Simulation summary

HISS predicts that NiRh$_2$MgC (P4/mmm) (-0.8% biaxial strain in the (110) plane) (remark: without LO-TO splitting) has a highest-frequency Γ mode without LO–TO splitting of 505 cm-1.
DFT-HSE06 predicts that InPd$_4$Lu (F-43m) has a formation energy per atom of -0.77 eV/atom.
MVS predicts that TiGeSi$_2$O$_8$ (Immm) (+0.8% biaxial strain in the (001) plane) has a computed E$_g$ (direct) of 2.222 eV.
TPSS predicts that CGe$_2$Si$_5$ (I-42m) (remark: doubtful: it includes the strain energy of another functional's geometry) has a formation energy per atom of 0.11 eV/atom.
DFT-PBEsol predicts that VHfGe$_2$ (Imm2) has a B$_0$ of 129 GPa.
Experimentally, Rh3W (P63/mmc) has a volume of 14.00 Å³/atom (diffraction). PET-OMat-S (machine-learned potential) gives Rh$_3$W (P6$_3$/mmc) an average volume per atom of 14.3 Å³/atom.
B1WC gives Ga4CN2O (I-42m) (on the lattice of Al4CN2O) a computed E$_g$ (direct) of 3.326 eV.
B3LYP gives SrRaSTe (R3m) (+2% uniaxial strain along [0001]) a computed E$_g$ (direct) of 3.405 eV.
In the lab, Mg0.25Zn0.75O (alloy, wurtzite, P63mc) shows a band gap of 3.8 eV (film, 300 K, optical absorption). DFT-HSE06 predicts that ordered Mg$_{0.25}$Zn$_{0.75}$O (Cmcm) has a computed VBM–CBM gap of 3.19 eV.
rVV10 gives SiSe2F5 (C2/m) (+0.75% shear strain between [100] and [010]) a N(E) within ~0.2 eV of E$_F$ of 0.137 states/eV per atom, a total energy per atom referenced to zero strain of 0.084 meV atom⁻¹ and a shear stress of 0.222 GPa.
DFT-PBEsol gives ordered InP$_{0.25}$As$_{0.25}$Sb$_{0.5}$ (Amm2) a lowest optical-branch frequency at the BZ center (negative for an imaginary mode) of 34.09 cm-1.
DFT-HSE06 predicts that Cs$_2$TeO$_4$ (cesium tellurate) (I4/mmm) (on the lattice of Rb2TeO4) has a mean NN distance of 2.171 Å and a mean distance d$_{avg}$ of the 9 nearest atoms from the Cs site of 2.978 Å.